Crystal	Symmetry	Case	Theory	Remark	Result	experiment
In4As3Sb	I-42m	-	revPBE0	doubtful: the k-mesh, or the interpolation on it, may be too coarse	calculated largest energy gap near the Fermi level 0.669 eV; calculated energy of the lowest unoccupied state relative to the highest occupied state 0.669 eV	-
BaSrGa4O8	Imm2	neutral Cu in an interstitial position (Cu_i), 28 atoms/cell	r2SCAN+D3(BJ)-ATM	-	calculated largest energy gap near the Fermi level 2.847 eV; calculated energy of the lowest unoccupied state relative to the highest occupied state 0.000 eV	-
In4Al3As7	Imm2	As-site Ge (Ge_As) (next to 3 Al and 1 In), 1 of 14 replaced	HSE	-	calculated largest energy gap near the Fermi level 0.955 eV; calculated energy of the lowest unoccupied state relative to the highest occupied state 0.000 eV	-
tetragonal AIS	-	Ag-site Rh (Rh_Ag), 1 of 8 replaced	r²SCAN	-	calculated largest energy gap near the Fermi level 0.397 eV; calculated energy of the lowest unoccupied state relative to the highest occupied state 0.000 eV	undoped AgInS2 (chalcopyrite, I-42d): band gap 1.88 eV (300 K, direct)
cubic barium difluoride	Fm-3m	-	HSE	-	calculated largest energy gap near the Fermi level 8.766 eV; calculated energy of the lowest unoccupied state relative to the highest occupied state 8.766 eV	band gap 11.0 eV (cubic fluorite)
Bi2OS2	P4/nmm	S-site Te (Te_S) (4-fold site), 12.5% Te substitution	rVV10	doubtful	calculated largest energy gap near the Fermi level 0.691 eV; calculated energy of the lowest unoccupied state relative to the highest occupied state 0.691 eV	undoped Bi2OS2 (tetragonal layered, CeOBiS2 type, P4/nmm): band gap 0.99 eV (powder, diffuse reflectance)
2H-silver aluminum oxide	-	Ag-site Co (Co_Ag), 1 of 8 replaced	SCAN+rVV10	-	calculated largest energy gap near the Fermi level 0.602 eV; calculated energy of the lowest unoccupied state relative to the highest occupied state 0.602 eV	undoped AgAlO2 (Pna21): band gap 2.95 eV (powder)
Ga7AlAs8	Cmm2	As-site C (C_As) (site 1 of 4), 1 of 16 replaced	HSE	-	calculated largest energy gap near the Fermi level 1.469 eV; calculated energy of the lowest unoccupied state relative to the highest occupied state 0.000 eV	-
YGaF6	Fm-3m	neutral missing Ga atom (V_Ga), 32 atoms/cell	HSE	-	calculated largest energy gap near the Fermi level 7.144 eV; calculated energy of the lowest unoccupied state relative to the highest occupied state 0.816 eV; total spin moment m_s of the cell 3 μB; highest spin magnetic moment among all atomic sites 0.510 μB	-
delafossite LaCuO2	-	Cu-site W (W_Cu), 1 of 8 replaced	GGA-PBEsol	doubtful	calculated largest energy gap near the Fermi level 0.364 eV	-
Cs2ZrSe3	Cmcm	-	HSE	-	calculated largest energy gap near the Fermi level 2.226 eV; calculated energy of the lowest unoccupied state relative to the highest occupied state 2.226 eV	-
YSc2InN4	Cmmm	Cd substituting for In, 1 in 6	DD-r2SCANH	-	calculated largest energy gap near the Fermi level 1.170 eV; calculated energy of the lowest unoccupied state relative to the highest occupied state 0.000 eV	-
Mg2BeCd3Te6	P3m1	-	SCAN+rVV10	-	calculated largest energy gap near the Fermi level 1.405 eV; calculated energy of the lowest unoccupied state relative to the highest occupied state 1.405 eV	-
BaLaAuTe3	Cmcm	neutral La-on-Au antisite (La_Au), 36 atoms/cell	HSE	doubtful: the moment doesn't fit the electron count, so bands are partly filled on this k-mesh	calculated largest energy gap near the Fermi level 1.171 eV; calculated energy of the lowest unoccupied state relative to the highest occupied state 0.000 eV; total spin moment m_s of the cell 1.5 μB; highest spin magnetic moment among all atomic sites 0.386 μB	-
AgInGa4Te8	C2	-	r²SCAN	-	calculated largest energy gap near the Fermi level 0.538 eV; calculated energy of the lowest unoccupied state relative to the highest occupied state 0.538 eV	-
YPb2SbO6	C2/m	-	DD-PBE0	-	calculated largest energy gap near the Fermi level 3.613 eV; calculated energy of the lowest unoccupied state relative to the highest occupied state 3.613 eV	-
SrB2MnO6	R-3	O-site Se (Se_O), 1 of 24 replaced	HISS	-	calculated largest energy gap near the Fermi level 2.608 eV; calculated energy of the lowest unoccupied state relative to the highest occupied state 2.608 eV; total spin moment m_s of the cell 12 μB; highest spin magnetic moment among all atomic sites 2.982 μB	-
Ga2GeO5	Pnnm	Ge-site Fe (Fe_Ge), 1 of 4 replaced	HSE	-	calculated largest energy gap near the Fermi level 1.858 eV; calculated energy of the lowest unoccupied state relative to the highest occupied state 1.792 eV; total spin moment m_s of the cell 4 μB; highest spin magnetic moment among all atomic sites 3.469 μB	-
Ba2SrIn2As4	P-1	-	DD-PBE0	-	calculated largest energy gap near the Fermi level 0.588 eV; calculated energy of the lowest unoccupied state relative to the highest occupied state 0.588 eV	-
KInBr3	P-3	In-site Tl (Tl_In) (site 2 of 2), 1 of 8 replaced	DD-RSH-CAM	-	calculated largest energy gap near the Fermi level 4.125 eV; calculated energy of the lowest unoccupied state relative to the highest occupied state 4.125 eV	-
MgHg4SeTe4	Imm2	-	HSE	-	calculated largest energy gap near the Fermi level 0.299 eV; calculated energy of the lowest unoccupied state relative to the highest occupied state 0.299 eV	-
KGeH3	P21/m	-	r²SCAN	-	calculated largest energy gap near the Fermi level 2.654 eV; calculated energy of the lowest unoccupied state relative to the highest occupied state 2.654 eV	-
chalcopyrite CuGaS2	I-42d	-	optB86b-vdW	-	calculated largest energy gap near the Fermi level 0.854 eV; calculated energy of the lowest unoccupied state relative to the highest occupied state 0.854 eV	band gap 2.43 eV (chalcopyrite, 300 K)
Mg5Zn3O8	P2/m	Mg-site Li (Li_Mg) (site 2 of 3), 1 of 10 replaced	HISS	-	calculated largest energy gap near the Fermi level 5.376 eV; total spin moment m_s of the cell 1 μB; highest spin magnetic moment among all atomic sites 0.167 μB	-
SrTaNO2	Pm	-	r²SCAN	-	calculated largest energy gap near the Fermi level 1.406 eV; calculated energy of the lowest unoccupied state relative to the highest occupied state 1.406 eV	SrTaNO2 (perovskite, I4/mcm): optical gap 2.1 eV (powder, 298 K, diffuse reflectance onset)
calcia	-	-	evGW0@r2SCAN	-	calculated largest energy gap near the Fermi level 6.287 eV; calculated energy of the lowest unoccupied state relative to the highest occupied state 6.287 eV	band gap 6.9 eV (direct, optical)
calcium tin oxide	R-3	-	HSE	-	calculated largest energy gap near the Fermi level 4.747 eV; calculated energy of the lowest unoccupied state relative to the highest occupied state 4.747 eV	band gap 4.4 eV (powder, optical absorption)
CsRb4Br5	Immm	Rb-site Ba (Ba_Rb) (site 2 of 2), 1 of 12 replaced	HSE	-	calculated largest energy gap near the Fermi level 5.179 eV; calculated energy of the lowest unoccupied state relative to the highest occupied state 0.000 eV	-
β-TaNO	-	Ta-site Co (Co_Ta), 1 of 8 replaced	HSE	-	calculated largest energy gap near the Fermi level 1.692 eV; calculated energy of the lowest unoccupied state relative to the highest occupied state 1.692 eV	undoped TaNO (P21/c): band gap 2.4 eV
H8CdCuO4Cl4	P-1	-	DFT-LDA	-	calculated largest energy gap near the Fermi level 2.287 eV; calculated energy of the lowest unoccupied state relative to the highest occupied state 0.505 eV	-
LuCuPbSe3	Cmcm	-	HSE	-	calculated largest energy gap near the Fermi level 1.874 eV; calculated energy of the lowest unoccupied state relative to the highest occupied state 1.874 eV	-
kesterite CZGS	I-4	Ge-site Te (Te_Ge), 1 of 5 replaced	r²SCAN	-	calculated largest energy gap near the Fermi level 1.097 eV; calculated energy of the lowest unoccupied state relative to the highest occupied state 1.097 eV	undoped Cu2ZnGeS4 (I-4): band gap 2.25 eV (single crystal, spectroscopic ellipsometry at room temperature)